Lattice constant a: theory against experiment

half-Heusler LiZnAs
- calculated, PBEsol: 5.882 Å
- calculated, HSE06: 5.932 Å
- calculated, LDA: 5.796 Å
- measured: 5.94 Å (powder)

ThNi2 (P6/mmm)
- calculated, r2SCAN: 4.075 Å
- calculated, PBEsol: 4.06 Å
- measured: 3.965 Å (diffraction)
- measured: 3.96 Å (AlB2 type)

ThCu2Si2 (I4/mmm)
- calculated, r2SCAN: 4.119 Å
- calculated, PBEsol: 4.082 Å
- measured: 4.104 Å (ThCr2Si2 type, X-ray diffraction)

NdIrP (I41md)
- calculated, PBEsol: 4.01 Å
- measured: 4.065 Å (X-ray diffraction)